With DFT (PBEsol), we obtain for K$_{2}$ZrTiO$_{6}$ [Cm] (1/1 SL) an energy of formation of -2.46 eV per atom.
Calculations on MgAsP [C222] (2/2 SL) with DFT (r2SCAN) yield a mean electron mass of 0.19 electron masses.
With vdW-DF, we obtain for NbMoC2 [P63/mmc] an energy of formation of -0.11 eV per atom.
With MS0, we obtain for LiPd$_{2}$ [Fd$\bar{3}$m] a density of states within about 0.4 eV of the Fermi level of 0.414 states/eV per atom.
With rVV10, we obtain for CdCN$_{2}$ [R$\bar{3}$m] an energy of formation of -0.01 eV per atom.
In the lab, CaAuBi (F-43m) shows a volume of 26.80 Å³/atom (diffraction). Calculations on CaAuBi [P63mc] with SevenNet-0 (machine-learned potential) yield a volume of 27.2 Å³ per atom.
Calculations on Ta5V5Ru2 [Pmmm] (1 + 1 superlattice) with r2SCAN+SOC (remark: doubtful: it includes the strain energy of another functional's geometry) yield an energy of formation of -0.16 eV per atom.
Calculations on Nb$_{4}$Te$_{4}$SeS [Cm] (1/1 SL) with DFT (r2SCAN) yield a mean distance from Se to its 4 nearest neighbours of 2.676 Å and a mean distance from S to its 4 nearest neighbours of 2.563 Å.